## InGa2AlSb4 [R3m]
MACE-MPA-0 (machine-learned potential) results
elastic stiffness coefficient c44: 19.27 GPa
Poisson's ratio ν_H in the Hill approximation: 0.291
Vickers hardness predicted by an empirical model: 3.430 GPa
isotropic aggregate V_P: 3.892 km/s
S-wave velocity of the polycrystalline material: 2.113 km/s
Debye temperature Θ_D from the average sound velocity: 222.6 K

## PtNi [R-3m]
PW91 results
near-Fermi-level density of states (DOS, window half-width ≈ 0.2 eV): 1.442 states/eV per atom
average band velocity magnitude at E_F: 3.375 10⁵ m/s
degree of spin polarisation around E_F: -66.73 %
maximum local spin moment: 0.766 μ_B
measured: Ni0.5Pt0.5 (alloy, Fm-3m): ordered moment = 0.28 μB (for Ni, magnetic diffuse neutron scattering)

## ordered In0.5Ga1.5O3 [Cm]
PBE results
remark: doubtful: it includes the strain energy of another functional's geometry
E_f: -1.73 eV atom⁻¹

## K4PtNiH4 [P4/mmm], -3% uniaxial strain along [110]
B3LYP results
calculated electronic band gap: 1.23 eV

## MnSn [P213]
rev-vdW-DF2 results
E_f: 0.15 eV atom⁻¹

## Cs2AgBiF6 [Fm-3m]
PBEsol results
volume: 20.2 Å3/atom

## alpha-ferrous sulphate [Cmcm], uniaxially strained by +1.2% along [100]
LDA+U results
maximum local spin moment: 3.798 μ_B
measured: unstrained FeSO4 (CrVO4 type, Cmcm): ordered moment = 4.1 μB (for Fe)

## CdSnO3 (cadmium metastannate) [R32]
SevenNet-0 (machine-learned potential) results
frequency of the lowest Γ-point optical mode (negative values denote imaginary frequencies): 78.31 cm^-1

## BaMn2O4 [Cmcm]
r2SCAN results
calculated band gap on the k-point mesh, which may exceed the true gap (0 if below 0.1 eV): 0.00 eV

## MgCr4S8 [R3m]
PBE results
magnetic moment per atom: 0.77 μB per atom

## CsLaHf2Se6 [P-6m2]
PBEsol results
volume: 26.3 Å3/atom

## WVS4, nanosheet
WC results
near-Fermi-level density of states (DOS, window half-width ≈ 0.2 eV): 0.499 states/eV per atom